crystal & space group & case & theory & remark & result & measured \\
\hline
AcPt₂Zn₄ & P4₂/mnm, No. 136 & - & r2SCAN & - & energy of formation -0.72 eV per atom & - \\
CdCu₂S₄Si & Pmn2₁, No. 31 & - & HSE06 & - & static permittivity 8.4 & - \\
Hf₂Te₃ & P6₃/mmc, No. 194 & - & r²SCAN+rVV10 & - & net moment 0.00 μB per atom & - \\
BrMo₃S₃ & R-3, No. 148 & - & r²SCAN+rVV10 & - & density 5.66 g/cm³; energy above competing phases 13 meV/atom; cohesive energy 4.91 eV/atom & - \\
Cd₃Hg₂S₄Se & I-4m2, No. 119 & - & HSE06 & - & computed band gap 1.04 eV & - \\
Zr6N5 & C2/m & - & r2SCAN & - & volume 13.2 Å³ per atom & - \\
ZnInGeAs3 & C222 & - & r2SCAN & - & volume 24.4 Å³ per atom & - \\
Ag₃AsMo₃O₁₃ & R-3m, No. 166 & - & time-dependent r²SCAN & - & main peak of electron energy loss by TDDFT 22.2 eV & - \\
B₂C₆Ca & Amm2, No. 38 & wavelength: 850, thickness: 800, diameter: 10, bias: 2.8, gap: HSE06, bands: hse06 & a photodiode's simulation (drift-diffusion, with HSE06's gap and carriers and r²SCAN+rVV10's spectrum) & - & photodiode bandwidth 60.23 GHz; quantum efficiency at 850 nm 100 %; bandwidth-efficiency product 60.228 GHz; saturation current density 9506.9 A/cm² & - \\
AgIn3P2Te2 & P-4m2 & - & r2SCAN & - & volume 29.6 Å³ per atom & - \\
AlCuNb & Amm2, No. 38 & - & r2SCAN & - & density 6.99 g/cm³; energy above competing phases 35 meV/atom; cohesive energy 4.97 eV/atom; states at Fermi level 0.47 per eV per atom & - \\
Cs2AgSbBr6 double perovskite & Fm-3m & - & r²SCAN+rVV10 & - & density-of-states mass of the electrons 0.71 mₑ; density-of-states mass of the holes 1.01 mₑ; electrons' least distance to the next band, among the states near their edge 2.17 eV; electron mass in the lightest direction 0.28 mₑ; electron mass in the heaviest direction 0.28 mₑ; distance from the electrons' edge to the other spin's 0.00 eV & - \\
zinc silicate-I & - & - & r2SCAN & - & bulk modulus 138 GPa & - \\
CdAs₂ (cadmium diarsenide) & I4₁22, No. 98 & - & r²SCAN+rVV10 & - & volume 24.9 Å³ per atom & - \\
Ruddlesden–Popper O₇Sr₃Zr₂ & Cmc2₁, No. 36 & - & r2SCAN & - & volume 14.8 Å³ per atom & - \\
Cd2ZnSe2S & Cmc21 & - & derived from AMSET without the carriers' screening of phonons (r²SCAN's bands fitted to HSE06's, with spin-orbit coupling), and from the phonons' Boltzmann equation (r²SCAN+rVV10) & - & peak figure of merit with electrons at 600 K for the lattice scaled from 300 K 0.099 & - \\
Cu2AlSi2 & P4/nmm & - & r2SCAN & - & computed band gap 0.00 eV & - \\
Al₃CTa₅ & P6₃/mcm, No. 193 & - & HSE06, intrinsic part, bands filled at 300 K & - & spin Hall conductivity in HSE06 -1547 ħ/e S/cm; spin Hall conductivity in HSE06 with the spin along its own flow 460 ħ/e S/cm & - \\
CsPN2 & Cmce & - & HSE06 & - & computed least direct gap 4.06 eV & - \\
KBiCu2S3 & P-1 & - & HSE06 & - & computed band gap 1.40 eV & - \\
MgTiF₆ (magnesium hexafluorotitanate) & R-3, No. 148 & - & G₀W₀@r²SCAN, before the exciton & - & computed band gap by G0W0, before the exciton 9.40 eV & - \\
YAlO3 & Pnma & - & r2SCAN & - & volume 10.2 Å³ per atom & YAlO3 (P63/mmc): volume = 12.34 Å³/atom (diffraction) \\
zinc blende cadmium(II) sulfide & - & temperature: 900, bands: hse06, carriers: holes, doping: 19 & strained cells' levels (r²SCAN, without spin-orbit coupling) & - & holes' deformation potential 1.6 eV & - \\
Cr₄Mo & I4/m, No. 87 & - & r2SCAN & - & shear modulus 113 GPa; Young's modulus 261 GPa & - \\
Ga-jadeite (GaNaO₆Si₂) & - & - & r2SCAN & - & net moment 0.00 μB per atom & - \\
La6MnSn2S14 & P3 & - & r2SCAN & - & energy of formation -1.90 eV per atom & - \\
CaGe₂MgO₆ & C2/c, No. 15 & - & AMSET without the carriers' screening of phonons (r²SCAN's bands fitted to HSE06's, with spin-orbit coupling) & - & mobility of holes at 900 K by AMSET 0.0 cm²/(V s); peak power factor with holes at 900 K by AMSET 1.1 μW/(cm K²); Seebeck coefficient with 10¹⁹ holes per cm³ at 900 K by AMSET 587 μV/K; peak figure of merit with holes at 900 K for an assumed lattice 0.09; mobility of holes at 900 K by AMSET along the second-best axis 0.0 cm²/(V s); rate at which polar phonons scatter holes in the pure crystal at 900 K 1418.6 per ps & - \\
Fe13Rh3 & P4/mmm & - & r2SCAN & - & volume 12.4 Å³ per atom & - \\
AlInO₂ & R-3m, No. 166 & - & r2SCAN & without scattering by electrons; metallic, and in good metals electrons carry most of the heat; the lattice part leaves out scattering by electrons, so may be too high & lattice thermal conductivity along a at 300 K by the Boltzmann equation in r2SCAN 42.49 W/(m K); lattice thermal conductivity along b at 300 K by the Boltzmann equation in r2SCAN 42.49 W/(m K); lattice thermal conductivity along c at 300 K by the Boltzmann equation in r2SCAN 24.46 W/(m K); mean lattice thermal conductivity with one isotope of each element at 300 K by the Boltzmann equation in r2SCAN 36.55 W/(m K); lattice thermal conductivity in its best direction at 300 K by the Boltzmann equation in r2SCAN 42.49 W/(m K) & - \\
CrSe₄TiV & Cm, No. 8 & - & r2SCAN & - & density 5.56 g/cm³; energy above competing phases 26 meV/atom; cohesive energy 4.36 eV/atom & - \\
BaHfO₆SnSr & F-43m, No. 216 & - & r²SCAN+rVV10 & - & bulk modulus 173 GPa & - \\
Ba₆Mo₃O₁₄ & P3, No. 143 & - & r²SCANh & - & computed band gap 1.13 eV & - \\